{"formula": "CuSbPBr", "sg": "P3m1", "case": "on the lattice of CuSbPI", "xc": "r2SCANh", "calculated smallest direct gap [eV]": 0.845}
{"formula": "ordered Hg₀.₅Mg₀.₅Te", "sg": "P6₃mc", "xc": "MACE-MPA-0 (machine-learned potential)", "formation energy [eV/atom]": -0.5}
{"formula": "YAP (yttrium orthoaluminate)", "xc": "PBEsol", "calculated smallest direct gap [eV]": 5.683}
{"formula": "ordered MgS₀.₂₅Se₀.₂₅Te₀.₅", "sg": "Cm", "xc": "PBEsol", "volume [Å³/atom]": 29}
{"formula": "ordered K₀.₅Li₀.₅Te", "sg": "P6₃/mmc", "case": "at 0.5 GPa", "xc": "PBE+D3(BJ)", "volume [Å³/atom]": 33}
{"formula": "Al1 Ga2 P2 Sb1", "sg": "P3m1", "xc": "LDA", "shear modulus (Hill average) [GPa]": 41.67, "Young's modulus (Hill average) [GPa]": 105.3, "elastic constant C11 [GPa]": 134.0, "elastic constant C12 [GPa]": 49.68, "elastic constant C13 [GPa]": 36.39, "elastic constant C33 [GPa]": 153.9}
{"formula": "Ga2Al2SnO8", "sg": "C2/m", "case": "+1% uniaxial strain along [001]", "xc": "revPBE", "hole mass (harmonic mean over directions) [m_e]": 3.065, "energy relative to the unstrained cell [meV/atom]": 0.732, "uniaxial stress, positive in tension [GPa]": 2.032}
{"formula": "Cl8 Nb1 Sc1", "sg": "P2", "xc": "PBE", "calculated band gap [eV]": 1.4}
{"formula": "cadmium selenite", "sg": "Pnma", "case": "+1.12% shear strain between [010] and [100]", "xc": "PBE", "calculated smallest direct gap [eV]": 3.136}
{"formula": "empressite (AgTe)", "xc": "PET-OMAD-S+D3(BJ) (machine-learned potential)", "remark": "doubtful: it relaxed to a cell whose proportions differ from the given one's by over 8%", "volume [Å³/atom]": 23, "experiment": "volume = 25.74 Å³/atom (diffraction)"}
{"formula": "Hf3 N4 Nb1", "sg": "R3̄m", "xc": "RPBE", "volume [Å³/atom]": 12}
{"formula": "Mg1 Na2 Se2", "sg": "Ibam", "case": "+1.2% uniaxial strain along [001]", "xc": "PBEsol", "mean electronic relative permittivity": 4.413, "long-wavelength refractive index (mean over directions)": 2.101}
{"formula": "Ag2 In1 O5 Ta1", "sg": "P4mm", "xc": "CHGNet 0.3.0 (machine-learned potential)", "lowest optical phonon at the zone centre (negative if imaginary) [cm⁻¹]": 20.30}
{"formula": "Ba1 Mg1 Se2", "sg": "R3̄m", "case": "at 4 GPa", "xc": "MACE-MPA-0 (machine-learned potential)", "remark": "without LO-TO splitting", "highest zone-center phonon [cm-1]": 247}
{"formula": "Mg2Co3Ni3C2", "sg": "P-4m2", "case": "-1.5% biaxial strain in the (001) plane", "xc": "LDA", "calculated band gap [eV]": 0.0}
{"formula": "CdI2-type germanium disulfide", "xc": "PBE+D3(BJ)", "density [g/cm³]": 3.923, "mean distance to the nearest neighbour [Å]": 2.414, "lattice constant a [Å]": 3.413, "lattice constant c [Å]": 5.739, "shortest distance from Ge to another atom [Å]": 2.414, "experiment": "GeS2 (phase not stated): density = 3.01 g/cm³"}
{"formula": "ordered W₃Ga₀.₅Al₀.₅", "sg": "Pm3̄", "case": "-1.2% uniaxial strain along [110]", "xc": "PBEsol", "volume [Å³/atom]": 15}
{"formula": "Co2 Pd1 Si6", "sg": "P3̄m1", "xc": "SevenNet-0 (machine-learned potential)", "formation energy [eV/atom]": -0.4}
{"formula": "Mo2ZrCN2", "sg": "I4/mmm", "xc": "PET-OMat-S (machine-learned potential)", "remark": "without LO-TO splitting", "highest zone-center phonon [cm-1]": 689}
{"formula": "wurtzite ZnSe", "sg": "P63mc", "case": "+2% biaxial strain in the (0001) plane, other dimensions held", "xc": "Stillinger-Weber (force field)", "energy relative to the unstrained cell [meV/atom]": 8.478, "mean in-plane stress, positive in tension [GPa]": 2.982}
{"formula": "ordered Hf₀.₅Zr₀.₅N", "sg": "Pmma", "xc": "PBEsol", "density of states within about 0.4 eV of the Fermi level [states/eV per atom]": 0.253, "energy relative to the P-6m2 order [meV/atom]": 2.144}
{"formula": "ScAlB2N4", "sg": "R3m", "xc": "SCAN", "calculated band gap [eV]": 2.6}
{"formula": "Bi3 Sb1 Se1 Te5", "sg": "Pm", "case": "-0.8% uniaxial strain along [100]", "xc": "optB88-vdW", "calculated band gap [eV]": 0.3}
{"formula": "As1 Ga2 In4 P5", "sg": "Pm", "xc": "RPBE", "electron effective mass [m_e]": 0.05}
{"formula": "α-beryllium chloride", "sg": "Ibam", "xc": "PET-OMAD-S+D3(BJ) (machine-learned potential)", "volume [Å³/atom]": 21, "experiment": "volume = 22.58 Å³/atom (diffraction)"}
{"formula": "Bi1 H6 Na1", "sg": "R3̄", "case": "+1.5% biaxial strain in the (0001) plane, other dimensions held", "xc": "PBE", "remark": "doubtful", "density of states within about 0.2 eV of the Fermi level [states/eV per atom]": 0.059}
{"formula": "ordered CsSn₀.₅Ge₀.₅I₃", "sg": "P4/m", "xc": "HSE06@PBE", "calculated band gap [eV]": 0.7, "experiment": "CsSn0.5Ge0.5I3 (alloy, R3m): band gap = 1.5 eV (film, optical absorption)"}
{"formula": "ordered SnSi₁.₅Ge₀.₅C₂", "sg": "Cm", "xc": "SevenNet-l3i5 (machine-learned potential)", "formation energy [eV/atom]": 0.4}
{"formula": "vanadium(III) oxybromide", "case": "ultrathin sheet, +0.75% biaxial strain in its plane", "xc": "r2SCAN", "magnetic moment [μB/atom]": 0.7}
{"formula": "In1 O3 Sc1", "sg": "P3m1", "xc": "r2SCAN", "electron effective mass [m_e]": 0.37}
{"formula": "Li1 Pd1 Pt3", "sg": "P2₁/m", "xc": "PBEsol", "density of states within about 0.4 eV of the Fermi level [states/eV per atom]": 0.853, "energy relative to the P2/m order [meV/atom]": 22.20}
{"formula": "O5 Ru1 W1", "sg": "Amm2", "xc": "vdW-DF", "density of states within about 0.2 eV of the Fermi level [states/eV per atom]": 0.274}